DFT results

Within SOGGA, tetragonal Cs2CrClBr5 (I4mm) (under biaxial strain of +2.4% in the (001) plane) is found to have a volume of 31.6 Å³/atom.

MgSnP2O8 (C2/m) was studied in DFT-PBEsol, where its volume equals 11.5 Å³/atom.

Within DFT-PBEsol, rhombohedral LaAlH6 (R-3m) is found to have a shear modulus (Hill average) of 25.71 GPa, a Young's modulus (Hill average) of 67.83 GPa, an elastic constant C11 of 163.9 GPa, an elastic constant C12 of 29.91 GPa, an elastic constant C13 of 28.76 GPa and an elastic constant C33 of 84.98 GPa.

monoclinic Fe5Co3B8 (Cm) was studied in DFT-PBEsol (remark: doubtful: the average over energy may be far from the value at the Fermi level itself, and can even change the other way), where its density of states within about 0.4 eV of the Fermi level equals 0.733 states/eV per atom.

orthorhombic Y3GaO6 (Cmc21) (under biaxial strain of +1% in the (001) plane) was studied in hybrid DFT (HSE06), where its theoretical band gap equals 5.35 eV. Experimentally, unstrained Y3GaO6 (Cmc21) has a band gap of 5.49 eV (powder, UV-visible absorption).

cubic TeSe (F-43m) was studied in AM05, where its volume equals 36.9 Å³/atom.

ZrMnIr (Imma) (+1.5% biaxial strain in the (001) plane) was studied in DFT (r2SCAN), where its density of states within about 0.2 eV of the Fermi level equals 0.840 states/eV per atom and its largest spin moment on one atom equals 3.100 μB.

Within SevenNet-0 (machine-learned potential), tetragonal Sn2GePb (I-42d) is found to have a volume of 35.6 Å³/atom.

Within DFT-PBEsol, tetragonal ZrTiPd2Si2 (P-4m2) (P-4m2-type order, 67% pairs of dissimilar atoms) is found to have a volume of 17.9 Å³/atom.

tetragonal Zr5MoSi4 (P4/m) was studied in SCAN (remark: doubtful: it includes the strain energy of another functional's geometry), where its formation energy equals -0.86 eV/atom.

TiWMn (I4mm) (+1% biaxial strain in the (110) plane) was studied in mBEEF (remark: doubtful: the reference from which the result counts may be unsound), where its energy relative to the unstrained cell equals 3.287 meV/atom and its mean in-plane stress, positive in tension equals 3.952 GPa.

tetragonal Hf8NiCo3 (P4/mmm) (+2.25% biaxial (001) strain at constant perpendicular cell length) was studied in DFT (r2SCAN), where its density of states within about 0.4 eV of the Fermi level equals 0.874 states/eV per atom, its spin polarisation near the Fermi level equals -5.90 %, its largest spin moment on one atom equals 1.568 μB, its energy relative to the unstrained cell equals 16.45 meV/atom and its mean in-plane stress, positive in tension equals 6.341 GPa.

Within HSE06+D3, tetragonal CO2 (carbon dioxide) (P42/mnm) (pressure: 4 GPa) is found to have a lattice constant a of 3.975 Å, a lattice constant c of 4.487 Å, a density of 2.062 g/cm³ and a mean distance to the nearest neighbour of 1.160 Å. In experiments on CO2 (dry ice, Pa-3) at ambient pressure, the density is 1560 kg/m³, or 1.56 g/cm³.

Within DFT-PBEsol, rhombohedral Al4ZrTi2O12 (R-3) is found to have an electron effective mass of 2.51 m_e.

monoclinic Ga6PAs5 (Cm) (under biaxial strain of -2% in the (010) plane) was studied in DFT (r2SCAN), where its volume equals 21.7 Å³/atom.

orthorhombic ScAl4N5 (Immm) (under biaxial strain of -3.6% in the (001) plane) was studied in DFT (r2SCAN), where its longest distance from Al to its first shell of neighbours equals 2.089 Å and its strain normal to the (001) plane equals 1.405 %.

Within PET-OMAD-S (machine-learned potential), triclinic Cu2ZnCdGa2S6 (P1) (under biaxial strain of +2.4% in the (001) plane) is found to have an energy relative to the unstrained cell of 10.05 meV/atom and a mean in-plane stress, positive in tension of 3.365 GPa.

monoclinic Cr4CP3 (C2) was studied in DFT (r2SCAN), where its density of states within about 0.4 eV of the Fermi level equals 0.645 states/eV per atom.

Within LMBJ, tetragonal MgMnSe2 (P-4m2) (pressure: 6 GPa) is found to have a magnetic moment of 1.25 μB/atom.

trigonal Ge2SnS2Te (P-3m1) was studied in DFT (LDA) (remark: doubtful: the gap is so narrow that the bands may be crossed or inverted), where its theoretical smallest direct gap equals 0.033 eV.

cubic Cs3ScF6 (cesium hexafluoroscandate) (Fm-3m) was studied in hybrid DFT (HSE06), where its theoretical smallest direct gap equals 8.540 eV and its hole mass (harmonic mean over directions) equals 1.516 m_e.

Within WC, Li8SnGeO8 (Amm2) is found to have an electron effective mass of 0.56 m_e.

tetragonal BaAuGe3 (I4mm) was studied in DFT-PBEsol, where its formation energy equals -0.52 eV/atom.

tetragonal Sc2Ni4AlSi3 (P-4m2) (fixed Y2Ni4AlSi3 cell) was studied in PBEsol+SOC, where its density of states within about 0.2 eV of the Fermi level equals 0.578 states/eV per atom.

tetragonal ScMnPd2 (P4/mmm) was studied in MACE-MPA-0 (machine-learned potential), where its elastic constant C44 equals 69.84 GPa, its Poisson's ratio (Hill average) equals 0.354, its longitudinal speed of sound in a polycrystal equals 4.676 km/s, its transverse speed of sound in a polycrystal equals 2.225 km/s and its elastic Debye temperature equals 294.4 K.

tetragonal ScPdAs2 (P4/nmm) was studied in hybrid DFT (HSE06), where its density of states within about 0.2 eV of the Fermi level equals 0.549 states/eV per atom.

Within r2SCAN+rVV10, triclinic SrCaSnGeSe4 (P1) is found to have a formation energy of -1.26 eV/atom.

tetragonal Co2PtCu (P4mm) was studied in DFT (LDA), where its theoretical band gap equals 0.00 eV.

Within DFT-PBEsol, orthorhombic PdPt2AgO6 (Cmmm) (+2.4% biaxial (001) strain at constant perpendicular cell length) is found to have a reflectance at 589 nm of 44.00 %, a refractive index at 589 nm of 3.544, an extinction coefficient at 589 nm of 2.160, a refractive index at 193 nm of 1.557 and an extinction coefficient at 193 nm of 1.365.

orthorhombic LuZn2Ga (Cmcm) was studied in mBEEF (remark: doubtful: it includes the strain energy of another functional's geometry), where its formation energy equals -0.45 eV/atom.

Within N12, monoclinic Ag2CdSnSe3Te (Cm) is found to have a lowest optical phonon at the zone centre (negative if imaginary) of 28.98 cm⁻¹.

Within DFT (r2SCAN), orthorhombic W2Mo2CrC5 (Amm2) (under biaxial strain of -1.5% in the (001) plane) is found to have a density of states within about 0.2 eV of the Fermi level of 0.192 states/eV per atom and a mean in-plane stress, positive in tension of -13.11 GPa.